First-principles data

At the PET-OMAD-S (machine-learned potential) level, ZrSnO4 (No. 15) shows a volume of 11.4 Å³/atom.

According to rSCAN, V6RhSi (No. 200) has a volume of 13.1 Å³/atom.

According to DFT-HSE06, Ca4Bi6O13 (No. 38) (at 15 GPa) has a volume of 14.0 Å³/atom.

According to DFT-HSE06, ordered In0.75Al0.25As0.5Sb0.5 (No. 35) (+1% uniaxial strain along [010]) has a volume of 30.3 Å³/atom.

According to GAM, B2NP (No. 26) (-3.6% biaxial strain in the (100) plane) has a volume of 8.1 Å³/atom.

Measurements on SrPdSn3 (I4mm) find a volume of 25.77 Å³/atom (diffraction). According to DFT-HSE06, SrPdSn3 (No. 107) has a volume of 26.2 Å³/atom.

According to DFT-r2SCAN, ordered Sc0.5In0.25Al0.25N (No. 10) (+2.4% uniaxial strain along [100]) has a volume of 11.2 Å³/atom.

Experimentally, BiVO4 (I41/amd) has a volume of 14.63 Å³/atom (diffraction). According to DFT-r2SCAN, tetragonal zircon BiVO4 (No. 141) has a volume of 14.4 Å³/atom.

At the AM05 level, IrRu3 (No. 47) shows a volume of 13.4 Å³/atom.

At the HSE12s level, TaRh2Ni (No. 123) shows a volume of 13.4 Å³/atom.

At the rVV10 level, Y3N2 (R-3m) shows a volume of 18.8 Å³/atom.

According to DFT-r2SCAN, Cu2PSe4 (No. 121) has a volume of 22.5 Å³/atom.

At the r²SCAN+rVV10 level, NaScAg2Cl6 (No. 146) shows a volume of 23.3 Å³/atom.

According to DFT (LDA), ordered Sn0.5Ge0.5S0.5Se0.5 (No. 31) has a volume of 22.4 Å³/atom.

At the DFT-PBEsol level, Pb3SnO6 (R-3) (+1% uniaxial strain along [11-20]) shows a volume of 14.5 Å³/atom.

At the DFT-PBEsol level, AlTe (No. 225) shows a volume of 24.3 Å³/atom.